Computed values

r²SCAN run on ZrHfO4 [P-4m2, #115], +3% biaxial strain in the (100) plane (remark: without LO-TO splitting) finished: highest optical phonon frequency at Γ = 652 cm⁻¹
LDA run on 1T-SnSe2 [P-3m1, #164], +1% uniaxial strain along [1-100] finished: E(ε) − E(0) = 0.736 meV/atom, axial stress under uniaxial loading (tensile positive) = 0.947 GPa
PET-MAD-S 1.6 (machine-learned potential) run on Na4SSe [P4/mmm, #123], -1% biaxial strain in the (001) plane finished: lowest optical-branch frequency at the BZ center (negative for an imaginary mode) = 120.4 cm⁻¹
LDA run on In2Ga2As3F3 [R3], on the lattice of In2Ga2P3F3 finished: average nearest-neighbor distance ⟨d_NN⟩ = 2.257 Å, average As-site bond length (4 nearest neighbors) = 2.552 Å
GGA-PBE run on Pb2HfTiO6 [P4mm] finished: atomic volume = 13.8 A^3/atom
r²SCAN run on TiTaSi2 [Pmm2] finished: density of electronic states g(E) within roughly 0.2 eV on either side of the Fermi level = 0.492 states/eV per atom, avg. Fermi velocity v_F = 5.420 10⁵ m/s
PET-OMat-S (machine-learned potential) run on Al3Ni [R-3m, #166], -0.75% uniaxial strain along [0001] finished: atomic volume = 14.4 A^3/atom
RPBE run on FeMnB2 [Pmc21, #26] finished: atomic volume = 8.3 A^3/atom
GFN1-xTB (tight binding) run on Pb6Sn2Se3Te5 [Amm2], -0.5% biaxial strain in the (001) plane finished: E(ε) − E(0) = 1.172 meV/atom, average of the two in-plane principal stresses (tension taken as positive) = -1.364 GPa
rSCAN run on VTa3N4O4 [Cm, #8] finished: atomic volume = 13.0 A^3/atom
LDA run on Re3B [Cmcm, #63] finished: atomic volume = 12.1 A^3/atom; vs observed: volume = 12.21 Å³/atom (diffraction)
SevenNet-l3i5 (machine-learned potential) run on PtCo5Ti4 [P4/mmm, #123], +3% biaxial strain in the (001) plane finished: E(ε) − E(0) = 13.34 meV/atom, average of the two in-plane principal stresses (tension taken as positive) = 5.629 GPa